Simulation summary

HSE06 predicts that Sr2Ni2ScO4Cl2F (Cmcm) has a calculated least direct gap of 4.51 eV.

HSE06 gives WMo₂Te₆ (No. 63) a calculated least direct gap of 1.33 eV.

HSE06 gives HfZrO4 (P-1) a calculated least direct gap of 5.43 eV.

HSE06 gives RbGa₃F₈ (No. 10) a calculated least direct gap of 6.48 eV and a calculated band gap with spin-orbit coupling of 6.39 eV.

HSE06 gives CsTlZnB2O5 (P21/c) a calculated least direct gap of 4.74 eV.

HSE06 gives LaGdSiO₅ (No. 14) a calculated least direct gap of 6.40 eV.

HSE06+D3 predicts that SiTeS (No. 14) has a calculated least direct gap of 2.60 eV, a calculated band gap with spin-orbit coupling of 2.47 eV, a density of 3.84 g/cm³ and an energy above competing phases of 36 meV/atom.

HSE06 gives CF (P63mc) a calculated least direct gap of 4.68 eV.

r2SCAN+U gives PdTi2O6 (P42/mnm) a calculated least direct gap of 0.78 eV.

r²SCAN gives ordered In₂Se₂.₅S₀.₅ (No. 119) a calculated least direct gap of 0.86 eV.

HSE06 predicts that LuGaF₆ (No. 148) has a calculated least direct gap of 9.08 eV.

HSE06 gives epsilon-gallium(II) selenide a calculated least direct gap of 1.64 eV. Experimentally, GaSe (P-6m2) has a smallest direct gap of 2.02 eV (2H epsilon layered hexagonal, 300 K, optical absorption).

HSE06 gives CaMgCd2S4 (Pc) a calculated least direct gap of 3.34 eV and a calculated band gap with spin-orbit coupling of 3.33 eV.

HSE06 predicts that Na2ZnSiSe3S (Pc) has a calculated least direct gap of 3.47 eV.

HSE06 gives ZnAlSbTe (Pmn21) a calculated least direct gap of 2.22 eV and a calculated band gap with spin-orbit coupling of 1.96 eV.

r2SCAN+rVV10 gives lead chloride iodide (No. 129) a calculated least direct gap of 3.07 eV and a calculated band gap with spin-orbit coupling of 2.40 eV.

HSE06 gives SrCrO4 (I41/a) a calculated least direct gap of 3.93 eV.

HSE06 predicts that ReAs (No. 198) has a calculated least direct gap of 1.69 eV and a calculated band gap with spin-orbit coupling of 0.91 eV.

HSE06 predicts that Be2PoTe (P-4m2) has a calculated least direct gap of 2.39 eV.

HSE06+D3 gives Mg₃Al₂O₃N₂ (No. 160) a calculated least direct gap of 5.64 eV and a density of 3.49 g/cm³.

r2SCAN+rVV10 predicts that Li₃AlP₂ (No. 64) has a calculated least direct gap of 1.84 eV. In the lab, it shows a band gap of 2.45 eV (powder, UV-Vis reflectance).

HSE06 gives MgAl₄As₄Te (No. 36) a calculated least direct gap of 2.10 eV and a calculated band gap with spin-orbit coupling of 1.99 eV.

HSE06 predicts that Zn₄S₃Cl₂ (No. 119) has a calculated least direct gap of 3.88 eV.

HSE06 gives LiCaAlN2 (Pmc21) a calculated least direct gap of 3.69 eV.